Crystal & Space group & Case & measured & Theory & Remark & Result \\
\hline
gadolinium yttrium copper oxide GdY₃Cu₂O₈ & Amm2 & uniaxial strain ε = +1% along [010] & - & PBEsol & - & net magnetization 0.50 Bohr magnetons per atom \\
Pd-In compound Pd₃In₇ & Im3̄m & - & - & PBEsol & doubtful & N(E) within ~0.4 eV of EF 0.286 states/eV per atom \\
RuNi6Cu & P4/mmm & - & - & OFR2 & doubtful: it includes the strain energy of another functional's geometry & enthalpy of formation 0.07 eV/atom \\
SrBiFeSnO6 & R3 & on the lattice of SrBiFeTiO6 & - & PBEsol & - & net magnetization 0.50 Bohr magnetons per atom \\
Hg3Zn3Se4Te2 & Cm & +1.6% biaxial strain in the (100) plane & - & PET-MAD-S 1.6+D3(BJ) (machine-learned potential) & - & energy relative to the unstrained structure 2.812 meV per atom; avg. in-plane stress (+ = tension) 1.040 GPa \\
La-Pd-Au compound La₂Pd₃Au₄ & Fmmm & -3% isotropic strain within the (100) plane & - & r2SCAN & - & mean atomic volume 19.4 Å^3/atom \\
SnHgSeTe & Amm2 & - & - & LDA & - & mean atomic volume 26.6 Å^3/atom \\
Ru-Pt-Ni compound RuPt₆Ni & P4/mmm & in the RuIr₆Ni lattice & - & r2SCAN & - & N(E) within ~0.2 eV of EF 1.183 states/eV per atom; DOS spin polarization near EF 4.61 %; G_Hill 123.1 GPa; Hill-averaged Young's modulus 328.2 GPa; C11 458.5 GPa; C12 295.2 GPa \\
MgSnN2 & R-3m & - & - & PBEsol & - & mean atomic volume 11.2 Å^3/atom \\
SnCd₆S₃Se₄ & Cm & +2% isotropic strain within the (001) plane & - & r2SCAN & - & N(E) within ~0.4 eV of EF 0.054 states/eV per atom; energy relative to the unstrained structure 5.867 meV per atom; avg. in-plane stress (+ = tension) 2.241 GPa \\
CrPt2Cd & P4/mmm & +2.4% uniaxial strain along [110], other dimensions held & - & PBEsol+DMFT & - & largest screened d-shell local moment in the paramagnetic phase 3.623 μ_B; largest instantaneous d-shell magnetic moment 3.838 μ_B \\
terbium sesquioxide & P3̄m1 & (0001) in-plane biaxial strain of +2%, no out-of-plane cell relaxation & - & PBEsol & - & DOS spin polarization near EF -100 %; largest local spin magnetic moment μ_spin 5.810 μ_B; avg. in-plane stress (+ = tension) 6.628 GPa \\
strontium nickel oxide SrNiO₂ & Cmcm & - & - & r2SCAN & - & enthalpy of formation -1.90 eV/atom \\
nickel thiophosphate & C2/m & - & ordered moment = 1.05 μB (monoclinic layered honeycomb, for Ni, quoted from earlier experiment) & r2SCAN+rVV10 & - & reciprocal of the direction-averaged inverse hole effective mass 1.006 mₑ; largest local spin magnetic moment μ_spin 1.356 μ_B \\
Ba-Sr-La-Cd compound Ba₅SrLa₂Cd₈ & I4/mmm & - & - & PET-MAD-S 1.6 (machine-learned potential) & - & C44 19.42 GPa; Poisson's ratio (Hill) 0.288; polycrystalline longitudinal sound velocity 2.887 km s⁻¹; transverse elastic wave velocity in the polycrystal 1.574 km s⁻¹; Debye characteristic temperature from elastic data 160.3 K \\
manganese iron germanide MnFeGe₂ & P4/mmm & - & - & LDA & doubtful: it includes the strain energy of another functional's geometry & enthalpy of formation 0.00 eV/atom \\
tin(II) sulfide & P2₁/m & - & SnS (phase not stated): band gap = 1.1 eV (indirect, bulk) & r2SCAN+rVV10 & - & calculated band gap Eg 0.39 eV \\
Fe2MnNi4 & Imm2 & - & - & PET-OMat-S (machine-learned potential) & without LO-TO splitting & highest optical phonon frequency at Γ 271 cm-1 \\
Ga-Sn compound Ga₅Sn₃ & P4/mmm & - & - & HSE06 & doubtful: it relaxed to a cell whose proportions differ from the given one's by over 8%; without LO-TO splitting & highest optical phonon frequency at Γ 137 cm-1 \\
Zn₄Cd₂SSe₅ & Cm & - & - & r2SCANh & - & calculated band gap Eg 2.05 eV \\
Ti4Mo3 & C2/m & +1.5% biaxial strain in the (100) plane & - & SevenNet-l3i5 (machine-learned potential) & - & energy relative to the unstrained structure 2.638 meV per atom; avg. in-plane stress (+ = tension) 1.691 GPa \\
Co-Ru-Sn compound CoRu₅Sn₆ & C2/m & -1.2% isotropic strain within the (001) plane & - & HSE06 & doubtful & avg. in-plane stress (+ = tension) -2.821 GPa \\
V-Ru-Ir compound V₅Ru₄Ir & P4/mmm & - & - & PBEsol & - & enthalpy of formation -0.23 eV/atom \\
magnesium vanadium oxide MgVO₃ & Cmcm & -3% isotropic strain within the (010) plane & - & HSE06 & - & largest local spin magnetic moment μ_spin 0.716 μ_B; median of the optical transition energies 9.983 eV \\
tin silicide SnSi₂ & Imma & - & - & r2SCAN+SOC & - & N(E) within ~0.2 eV of EF 0.391 states/eV per atom \\
xenon & P6₃/mmc & at a pressure of 4 GPa & Xe (solid) at ambient pressure: band gap = 9.3 eV (direct) & rVV10 & - & calculated band gap Eg 6.12 eV \\
N-niobia & - & -3.6% isotropic strain within the (001) plane & - & r2SCAN & doubtful: the cell isn't fully relaxed & energy relative to the unstrained structure 44.35 meV per atom; avg. in-plane stress (+ = tension) -13.76 GPa \\
HfTeHI & R3m & [11̄00], [0001] shear strain component = +6.75% & - & r2SCAN+D3(BJ) & - & electron effective mass 0.54 mₑ \\
hafnium vanadium tin sulfide HfV₂SnS₈ & P2/m & treated as non-magnetic & - & r2SCAN+D3(BJ) & - & mean atomic volume 20.0 Å^3/atom \\
Ca-Ni-Cd-Ga compound Ca₂NiCd₃Ga₄ & P4̄m2 & - & - & HSE06 & doubtful: it includes the strain energy of another functional's geometry & enthalpy of formation -0.22 eV/atom \\
Cs3H2F & Cmcm & - & - & PBE0 & - & calculated minimum direct band gap 4.404 eV; median of the optical transition energies 12.62 eV \\
GaB₂NSb₂ & P3m1 & - & - & PBEsol & - & C33 245.2 GPa; C44 56.60 GPa; Poisson's ratio (Hill) 0.231; polycrystalline longitudinal sound velocity 5.674 km s⁻¹; transverse elastic wave velocity in the polycrystal 3.357 km s⁻¹; Debye characteristic temperature from elastic data 439.0 K \\